Simulation summary

monoclinic bismuth indium sulfide BiInS$_3$ [P2$_1$/m, No. 11], ε$_{biax}$ = +0.8% in the (010) plane by r²SCAN (remark: doubtful: two programs disagree under PBEsol) -> c lattice constant 10.11 Å
tetragonal LiAg$_5$In$_2$Al$_4$Se$_{12}$ [I$\bar{4}$, No. 82] by GGA-PBEsol -> electron effective mass 0.11 m0
CaF2 [Pnma] by PET-OMAD-S (machine-learned potential) (remark: without LO-TO splitting) -> maximum zone-center phonon frequency (no LO-TO splitting) 412 cm⁻¹; vs experimental value: CaF2 (fluorite, Fm-3m): highest zone-centre phonon 320 cm⁻¹ (Raman spectroscopy)
tetragonal intermetallic Pd$_2$NiAl$_3$ [P4/mmm, No. 123] by vdW-DF-C09 -> electronic DOS in a window of about ±0.2 eV centered on the Fermi energy 0.358 states/eV per atom
A15 Cr$_3$Pt, at 6 gigapascals by r²SCAN+SOC -> V/N 12 Å^3/atom; vs experimental value: Cr3Pt (Pm-3n) at ambient pressure: volume 13.03 Å³/atom (diffraction)
hexagonal strontium gold arsenide SrAuAs [P6$_3$/mmc, No. 194] by GGA-PBEsol -> E$_f$ -0.9 eV per atom
tetragonal magnesium zirconium nitride MgZrN$_2$ [I4$_1$/amd, No. 141] by RPA@r²SCAN -> E$_f$ -1.5 eV per atom
tetragonal intermetallic ZrAu$_3$ [I4/mmm, No. 139] by MACE-MPA-0 (machine-learned potential) (remark: without LO-TO splitting) -> maximum zone-center phonon frequency (no LO-TO splitting) 144 cm⁻¹
rhombohedral CuSiPS [R3m, No. 160] by r²SCAN -> reciprocal of the direction-averaged inverse hole effective mass 0.510 m0, Voigt–Reuss–Hill shear modulus 50.66 GPa, isotropic Young's modulus in the Voigt–Reuss–Hill (VRH) scheme 130.4 GPa, elastic modulus C$_{11}$ 187.1 GPa, elastic modulus C$_{12}$ 79.47 GPa
hexagonal GeSi$_3$ [P$\bar{6}$m2, No. 187], ε$_{biax}$ = -1% in the (0001) plane by PET-MAD-S 1.6 (machine-learned potential) -> elastic strain energy 2.649 meV/atom, half-trace of the in-plane stress tensor (compression negative) -2.089 GPa
MgCN2 [R-3m] by DD-r²SCANH -> computed lowest direct bandgap 7.341 eV
tetragonal calcium cadmium germanide CaCdGe [P4/nmm, No. 129] by HISS+SOC -> V/N 24 Å^3/atom